Computed values

When ScNbC2 in R-3m is calculated with PBE, the volume per atom is 11.8 Å³ per atom. We ran PBE on NiRuSi4 in P4/mmm and found that its volume per atom is 14.3 Å³ per atom. We ran MACE-MPA-0 (machine-learned potential) on stannous sulfide (SnS) in Pnma and found that its volume per atom is 26.1 Å³ per atom. In the lab, SnS (Pnma) shows a volume of 24.31 Å³/atom (diffraction). We ran PBEsol on HfNbN2 in P-6m2 and found that its volume per atom is 10.9 Å³ per atom. We ran MACE-MPA-0+D3(BJ) (machine-learned potential) on ordered Cd0.5Hg0.5Se0.5Te0.5 in R3m and found that its volume per atom is 32.1 Å³ per atom. We ran vdW-DF-cx on 2H-tungsten(IV) telluride in P6_3/mmc and found that its volume per atom is 24.8 Å³ per atom. When hexagonal-diamond Ge in P63/mmc is calculated with r²SCAN, the volume per atom is 22.8 Å³ per atom. In the lab, Ge (Fd-3m) shows a volume of 22.63 Å³/atom (diffraction). When VWMoSi6 in Fmm2 is calculated with PBEsol, the volume per atom is 13.1 Å³ per atom. We ran PBE on La2Pt2BiSb in P-4m2 and found that its volume per atom is 27.9 Å³ per atom. When TiV3O8 in P2/m is calculated with PBEsol, the volume per atom is 9.8 Å³ per atom. We ran MACE-MPA-0 (machine-learned potential) on ScGa3O6 in R3 and found that its volume per atom is 10.5 Å³ per atom. We ran PBEsol on rock-salt titanium(III) nitride and found that its volume per atom is 9.3 Å³ per atom. In the lab, TiN (Fm-3m) shows a volume of 9.49 Å³/atom (diffraction). We ran MACE-MPA-0 (machine-learned potential) on ordered Al0.375In0.25Ga0.375N in P-4 and found that its volume per atom is 12.2 Å³ per atom. When hexagonal lanthanum sesquioxide in P-3m1 is calculated with SevenNet-0 (machine-learned potential), the volume per atom is 16.6 Å³ per atom. Experimentally, La2O3 (Ia-3) has a volume of 18.62 Å³/atom (diffraction). We ran r²SCAN on CsScW2O8 in P-3m1 and found that its volume per atom is 20.0 Å³ per atom. We ran PBEsol on Li3Ag in Pm-3m and found that its volume per atom is 16.2 Å³ per atom.